First-principles data

Q: What does DFT-HSE06 give for Ga4 Mg3 Se9 (P-3m1)?
A: The calculated energy gap is 1.31 eV.

Task: estimate the r2SCAN+rVV10 result for K2 Mg1 P2 Rb2 (R-3m).
Answer: calculated energy gap 0.75 eV

Task: estimate the DFT-HSE06 result for Hf1 Na1 O3 Rb1 (Cmcm).
Answer: calculated energy gap 5.34 eV

Task: estimate the DFT-HSE06 result for Ag1 Cs3 Ge4 (P-4m2).
Answer: calculated energy gap 0.92 eV

Task: estimate the r2SCAN+D4 result for N4 O9 (Amm2).
Answer: calculated energy gap 1.02 eV

Q: What does GW (G0W0 from r2SCAN) give for Mg1 Na1 Sb1 (F-43m)?
A: The calculated energy gap is 2.19 eV.

Task: estimate the DFT-r2SCAN result for Cu2Th3P2O4 (I4/mmm).
Answer: calculated energy gap 0.00 eV

Task: estimate the DFT-r2SCAN result for ThMgSn (I4/mmm).
Answer: calculated energy gap 0.00 eV

Task: estimate the DFT-HSE06 result for Cl2 Lu1 O2 Y1 (P4mm).
Answer: calculated energy gap 6.38 eV

Q: What does DFT-HSE06 give for Pd2 S3 Tl1 (R-3m)?
A: The calculated energy gap is 1.22 eV.

Task: estimate the DFT-r2SCAN result for Mo1 Se4 W1 (Pmma).
Answer: calculated energy gap 1.20 eV
In experiments on Mo0.5W0.5Se2 (monolayer, P63/mmc), the optical gap is 1.57 eV (monolayer, 300 K, photoluminescence).

Task: estimate the DFT-HSE06 result for Cl1 F1 Ge1 (P21).
Answer: calculated energy gap 4.65 eV